{"compound": "zinc blende gallium nitride", "expt.": "C11 285 GPa (4.7 K, picosecond acoustics); GaN (F-43m): Young's modulus 293 GPa (film, Berkovich nanoindentation), C12 149 GPa (film, 515 nm, 295 K, surface Brillouin scattering), C44 157.7 GPa (film, 515 nm, 295 K, surface Brillouin scattering); GaN (wurtzite, P63mc): shear modulus 121 GPa (single crystal, indentation)", "method": "r2SCAN+rVV10", "shear modulus (Hill average) [GPa]": 98.06, "Young's modulus (Hill average) [GPa]": 251.9, "elastic constant C11 [GPa]": 275.5, "elastic constant C12 [GPa]": 154.3, "elastic constant C44 [GPa]": 135.4}
{"compound": "MgZnO2", "space_group": "P-4m2", "system": "at a pressure of 5 GPa", "method": "DFT-PBEsol", "volume [Å³ per atom]": 11.4}
{"compound": "ZrSiC2", "space_group": "P6_3mc", "method": "DFT-PBE", "hole mass (harmonic mean over directions) [m_e]": 0.232, "shear modulus (Hill average) [GPa]": 47.41, "Young's modulus (Hill average) [GPa]": 129.2, "elastic constant C11 [GPa]": 265.0, "elastic constant C12 [GPa]": 85.71}
{"compound": "PbSnBr2I2", "space_group": "R3m", "method": "rev-vdW-DF2", "energy of formation [eV per atom]": -0.98}